Simulation summary

Compound & Space group & Method & Remark & Result & measured \\
\hline
cubic MnV$_2$O$_4$ & Fd$\bar{3}$m, no. 227 & PBE+D3 & D3 may have made this false & a-axis length 8.395 Å & a = 8.522 Å (cubic spinel, 298 K) \\
rhombohedral Ni$_3$TeO$_6$ & R3, no. 146 & r2SCAN, corrected for spin-orbit coupling & - & formation energy per atom -1.17 eV per atom & formation enthalpy -1265 kJ/mol (powder, 298 K, transpiration vapour pressure) \\
O'3-NaNiO2 & C2/m & r2SCAN & - & a-axis length 5.335 Å; unit cell dimension b 2.823 Å; lattice parameter c 5.553 Å; unit cell parameter beta 110.85 ° & a = 5.319, b = 2.845, c = 5.583 Å (Rietveld refinement of powder X-ray and neutron diffraction, on the paper's own axes) \\
cementite (Fe$_3$C) & Pnma, no. 62 & BEEF-vdW & - & a-axis length 5.082 Å; unit cell dimension b 6.721 Å; lattice parameter c 4.512 Å & a = 5.084, b = 6.742, c = 4.514 Å (120 K, diffraction, on the paper's own axes) \\
orthorhombic Ba$_2$BiInS$_5$ & Cmc2$_1$, no. 36 & r2SCANh & - & formation energy per atom -1.52 eV per atom & - \\
BGO (Bi$_4$Ge$_3$O$_{12}$) & - & PBE+D3 & - & a-axis length 10.558 Å & a = 10.513 Å (X-ray diffraction) \\
monoclinic HfB$_2$O$_5$ & P2$_1$/c, no. 14 & r2SCAN, Reuss's bound at 300 K & - & bulk modulus B$_0$ 229 GPa & bulk modulus 223 GPa (single crystal, synchrotron single-crystal X-ray diffraction in a diamond anvil cell) \\
rock-salt BaSe & Fm$\bar{3}$m, no. 225 & r2SCAN+rVV10 & - & bulk modulus B$_0$ 41 GPa & bulk modulus 36 GPa (NaCl type, mean cation polyhedral modulus, equals crystal's by symmetry) \\
zinc-blende CuCl & - & r2SCAN & - & E$_{coh}$ 3.13 eV per atom & cohesive energy 142.7 kcal/mol \\
CsYTe3O8 & R-3 & HSE06 & - & computed bandgap energy 4.70 eV & - \\
delta-Y2S3 & P21/m & vdW-DF-cx & - & computed E$_g$^dir 1.40 eV & band gap 2.58 eV (monoclinic) \\
orthorhombic Ag$_2$PdO$_2$ & Immm, no. 71 & HSE06 & - & mean atomic volume 14.0 Å^3/atom & volume 13.56 Å³/atom (diffraction) \\